DFT results

W4GaTe8 [#216]
functional: DFT-PBE
remark: doubtful: the average over energy may be far from the value at the Fermi level itself, and can even change the other way
average DOS within approximately ±0.4 eV of the Fermi level: 0.400 states/eV per atom

CsBaI3 [#62]
functional: r²SCAN+D3(BJ)
remark: doubtful: it includes the strain energy of another functional's geometry
formation enthalpy: -2.21 eV atom⁻¹

NdFeNi4 [#187], under 12 GPa pressure
functional: DFT-PBEsol
a: 4.743 Å
cell parameter along the c axis: 3.850 Å
D_calc: 9.627 g/cc
average nearest-neighbor distance ⟨dNN⟩: 2.425 Å
minimum first-shell coordination distance d_min of Ni: 2.362 Å
first-shell Ni bond distance (max.): 2.373 Å

Ga2AlP3 [#21], (010) plane strained biaxially by +1.5%
functional: PBE0@PBE
theoretical electronic band gap: 2.75 eV

In7BP6As2 [#6]
functional: HSE06@PBE
theoretical Eg (direct): 0.859 eV

In7AlP7As [#6]
functional: DFT-PBEsol
formation enthalpy: -0.24 eV atom⁻¹

MoSSe [#187], (0001) plane strained biaxially by +0.75%
functional: DFT (LDA)
lowest ω_opt(Γ) (< 0 if imaginary): 31.85 cm⁻¹

LaPt5 [#191]
functional: optB88-vdW
remark: doubtful
average DOS within approximately ±0.2 eV of the Fermi level: 0.756 states/eV per atom

1T-HfS2
functional: GW (G0W0@PBE)
theoretical Eg (direct): 2.841 eV

InGa3TeSe3 [P3m1], at 1.5 GPa
functional: PBE+D3(BJ)
a: 3.857 Å
cell parameter along the c axis: 16.01 Å
D_calc: 5.544 g/cc
average nearest-neighbor distance ⟨dNN⟩: 2.526 Å
minimum first-shell coordination distance d_min of Te: 2.768 Å
first-shell Te bond distance (max.): 2.768 Å

rutile FeF2 [#136]
functional: PBEsol+U
max. atomic spin moment ms: 3.798 μ_B
experimental value: ordered moment 3.93 μB (rutile, single crystal, for Fe, high-energy nonresonant magnetic x-ray diffraction)

Zr3CN [#161], (0001) plane strained biaxially by +1%
functional: DFT-PBEsol
atomic volume: 14.8 Å3/atom